r2SCAN gives HfSi₅C₄Ge₂ [P3m1] a lowest optical phonon at the zone centre (negative if imaginary) of 29.31 cm⁻¹.
r2SCAN gives Mg₂HgZn₅Te₈ [P3m1] a lowest optical phonon at the zone centre (negative if imaginary) of 15.38 cm⁻¹.
r²SCAN+D3(BJ) predicts that HfTeSe [C2/m] (-1.5% biaxial strain in the (100) plane) has a lowest optical phonon at the zone centre (negative if imaginary) of 59.56 cm⁻¹.
HSE06 predicts that 1T-PdSe₂ [P3̄m1] (+2% uniaxial strain along [0001], other dimensions held) has a lowest optical phonon at the zone centre (negative if imaginary) of 151.2 cm⁻¹.
vdW-DF2 gives RhBr3 [C2/m] a lowest optical phonon at the zone centre (negative if imaginary) of 69.14 cm⁻¹.
rVV10 predicts that In₃GaSe₃S [R3m] (at 3 GPa) has a lowest optical phonon at the zone centre (negative if imaginary) of 27.36 cm⁻¹.
r2SCAN predicts that delafossite CuAlO2 [R-3m] (+1% biaxial strain in the (10-10) plane) has a lowest optical phonon at the zone centre (negative if imaginary) of 158.6 cm⁻¹, a mean electronic relative permittivity of 5.245 and a long-wavelength refractive index (mean over directions) of 2.290. When unstrained CuAlO2 (R-3m) is measured, the electronic permittivity is 5.1 (single crystal, in the basal plane, fit to refractive-index dispersion from interference fringes).
r2SCAN predicts that MgLaAg₂Hg₂ [P3̄m1] has a lowest optical phonon at the zone centre (negative if imaginary) of 28.14 cm⁻¹.
r2SCAN predicts that MgO₂ [Pa3̄] (-4.5% biaxial strain in the (001) plane, other dimensions held) has a lowest optical phonon at the zone centre (negative if imaginary) of 215.6 cm⁻¹.
PBEsol predicts that V4CN3 [Cmm2] has a lowest optical phonon at the zone centre (negative if imaginary) of 275.9 cm⁻¹, an electron-phonon coupling constant λ of 0.282 and an electrons' mean free path at 300 K of 5.316 nm.
PBEsol predicts that Zr₃TiBi₂Sb₂ [P3m1] has a lowest optical phonon at the zone centre (negative if imaginary) of 69.52 cm⁻¹.
PBEsol gives TaIrRhIn [I4̄m2] a lowest optical phonon at the zone centre (negative if imaginary) of 90.22 cm⁻¹, a resistivity from phonons at 300 K (in the basal plane) of 91.42 μΩ cm, a resistivity from phonons at 300 K (along c) of 16.24 μΩ cm, an electron-phonon coupling constant λ of 0.242 and an electrons' mean free path at 300 K of 9.396 nm.
r2SCAN predicts that Cs₂HgGeS₄ [C2] has a lowest optical phonon at the zone centre (negative if imaginary) of 37.55 cm⁻¹, a mean electronic relative permittivity of 4.428 and a long-wavelength refractive index (mean over directions) of 2.104.
PET-OMat-S (machine-learned potential) predicts that Pb₂FeNbO₆ [P4/mmm] has a lowest optical phonon at the zone centre (negative if imaginary) of -158.1 cm⁻¹.
PBEsol predicts that HfTi₂WN₄ [Pmm2] has a lowest optical phonon at the zone centre (negative if imaginary) of 140.8 cm⁻¹, an electron-phonon coupling constant λ of 0.425 and an electrons' mean free path at 300 K of 4.693 nm.
PET-OMAD-S (machine-learned potential) predicts that A15 Cr₃Si (-1% biaxial strain in the (111) plane) has a lowest optical phonon at the zone centre (negative if imaginary) of 219.2 cm⁻¹.
GFN1-xTB (tight binding) gives BeSe [P4/nmm] (-1% uniaxial strain along [100]) a lowest optical phonon at the zone centre (negative if imaginary) of 102.0 cm⁻¹.
PBEsol gives SiSe₂ [I4̄2d] (at 6 GPa) a lowest optical phonon at the zone centre (negative if imaginary) of 81.78 cm⁻¹, a mean lattice thermal conductivity at 300 K of 5.383 W/(m K), a lattice thermal conductivity across the c axis at 300 K of 4.668 W/(m K), a lattice thermal conductivity along the c axis at 300 K of 6.814 W/(m K) and a mean lattice thermal conductivity at 300 K with a single isotope of each element of 5.667 W/(m K).
HSE06 predicts that CaZr₂Ir₂ [I4/mmm] (+3% biaxial strain in the (001) plane) has a lowest optical phonon at the zone centre (negative if imaginary) of 97.65 cm⁻¹.
PBEsol gives In₃AlAs₃Sb [Pmm2] (at 0.5 GPa) a lowest optical phonon at the zone centre (negative if imaginary) of 37.81 cm⁻¹.
HSE06 predicts that CsYSTe [R3m] has a lowest optical phonon at the zone centre (negative if imaginary) of 54.21 cm⁻¹.
N12 predicts that RhSn₂ [Fm3̄m] (-1% biaxial strain in the (001) plane) has a lowest optical phonon at the zone centre (negative if imaginary) of 142.3 cm⁻¹.
PBEsol predicts that RbLaO2 [P63/mmc] (on the lattice of KLaO2) has a lowest optical phonon at the zone centre (negative if imaginary) of 44.23 cm⁻¹, a mean electronic relative permittivity of 3.947, a long-wavelength refractive index (mean over directions) of 1.987 and a birefringence (extraordinary less ordinary index) of -0.161.
r²SCAN+D3(BJ) predicts that delta-GaSe [P6₃mc] (+2% uniaxial strain along [11-20]) has a lowest optical phonon at the zone centre (negative if imaginary) of 12.01 cm⁻¹.